Computed values

formula; symmetry; case; lab value; theory; calculated VBM–CBM gap [eV]
TiNbAl4; F222; -; -; PBE; 0.0
Se; P3_121, No. 152; biaxial ε_∥ = -1.2%, (0001) plane; unstrained Se (hexagonal selenium, P3121): band gap = 1.8 eV (quoted experimental value); PBE; 0.3
RbAgF3; Pm-3m, No. 221; under uniaxial strain of +1% in the [111] direction, other dimensions fixed; -; WC; 0.0
SnSi5Ge6; C2, No. 5; -; -; HSE06@PBE; 1.0
Zr6GaSn; P-6m2, No. 187; biaxial ε_∥ = -1%, (0001) plane; -; PBE; 0.0
CdZnNbVO7; P1, No. 1; -; -; r²SCAN+rVV10; 3.2
Ge4SSe3; Pm, No. 6; [100] axis strained uniaxially by +1.2%; GeS0.25Se0.75 (alloy, Pnma): band gap = 1.27 eV (nanostructure, diffuse reflectance); HSE06@PBE; 1.6
Sn7Ge; P-43m, No. 215; -; -; PBEsol; 0.0
BaCaTi2O6; P4mm, No. 99; -; -; RPBE; 1.6
CuNi3In2; P-6m2, No. 187; biaxial ε_∥ = -1%, (0001) plane; -; PBE; 0.0
SrTiO3; Pm-3m, No. 221; lattice parameters set to SrMnO3 values; unstrained SrTiO3 (Pm-3m): band gap = 3.2 eV (298 K); PBEsol; 2.0
Na2ZnSiSe4; P-3m1, No. 164; -; -; PBEsol+D3(BJ); 0.0